Li7Sn2 (Cmmm): theory against experiment

### Volume
| source | value | notes |
|---|---|---|
| PBE | 17.75 Å³/atom | calculated |
| PBEsol | 17.18 Å³/atom | calculated |
| AM05 | 17.64 Å³/atom | calculated |
| r2SCAN+rVV10 | 17.68 Å³/atom | calculated |
| PET-MAD-S 1.6 (machine-learned potential) | 17.67 Å³/atom | calculated |
| PET-OMAD-S (machine-learned potential) | 17.2 Å³/atom | calculated |
| r2SCAN | 17.71 Å³/atom | calculated |
| r2SCAN+SOC | 17.7 Å³/atom | calculated |
| rev-vdW-DF2 | 17.9 Å³/atom | calculated |
| experiment | 17.84 Å³/atom | diffraction |

### Formation energy
| source | value | notes |
|---|---|---|
| r2SCAN | -0.41 eV/atom | calculated |
| PBEsol | -0.403 eV/atom | calculated |
| AM05 | -0.36 eV/atom | calculated |
| PET-OMAD-S (machine-learned potential) | -0.403 eV/atom | calculated |
| PET-MAD-S 1.6 (machine-learned potential) | -0.417 eV/atom | calculated |
| PBE | -0.382 eV/atom | calculated |
| rev-vdW-DF2 | -0.364 eV/atom | calculated |
| experiment | -360.9 kJ/mol, or -0.4156 eV/atom | formation enthalpy, powder, calorimetry |
| experiment | -366 kJ/mol, or -0.422 eV per atom | formation enthalpy, taking Li₁₃Sn₅'s enthalpy from a CALPHAD assessment, at 298 K, from hydrogen sorption equilibria |

### Density
| source | value | notes |
|---|---|---|
| PBE | 2.97 g/cm³ | calculated |
| r2SCAN | 2.98 g/cm³ | calculated |
| PBEsol | 3.061 g/cm³ | calculated |
| experiment | 2.99 g/cm³ | orthorhombic, directly measured density |
| experiment | 2.96 g/cm³ | orthorhombic, from lattice constants |